{"formula": "W3P2N", "sg": "P-62c, #190", "xc": "vdW-DF2", "computed band gap [eV]": 0.00}
{"formula": "NbMoN", "sg": "P4/nmm, #129", "case": "V_Nb^0 center, 24-atom cell", "xc": "DFT-r2SCAN", "mean outward shift of the defect site's first shell of neighbours [Å]": 0.079, "largest shift of a host atom [Å]": 0.088}
{"formula": "calcite-type aluminium orthoborate", "xc": "DFT-r2SCAN", "lattice constant a [Å]": 4.465, "lattice constant c [Å]": 13.73, "measured": "a = 4.464, c = 13.745 Å (diffraction)"}
{"formula": "Cd3Zn5S5Se3", "sg": "Cm, #8", "case": "V_Zn^0 center (site 4 of 5), 32-atom cell", "xc": "DFT-PBEsol", "remark": "doubtful", "net spin moment of the cell [μB]": 0.183, "largest spin moment on one atom [μB]": 0.047}
{"formula": "Na2CdSnCl6", "sg": "R3, #146", "case": "Sn_Na^0 center (site 2 of 2), 30-atom cell", "xc": "r2SCAN+D3(BJ)", "remark": "doubtful: the cell isn't fully relaxed", "net spin moment of the cell [μB]": 1, "largest spin moment on one atom [μB]": 0.299}
{"formula": "KNaLaTaO5", "sg": "P4/nmm", "xc": "rSCAN", "computed widest gap near the Fermi level [eV]": 4.121, "computed gap between filled and empty levels [eV]": 4.121}
{"formula": "ThAsS(101)", "sg": "P4/nmm, #129", "case": "3.6 Å film", "xc": "DFT-r2SCAN", "density of states within about 0.2 eV of the Fermi level [states/eV per atom]": 0.828}
{"formula": "CrB-type yttrium monosilicide(001)", "case": "17.1 Å film", "xc": "r2SCAN+D3(BJ)-ATM", "work function [eV]": 3.11}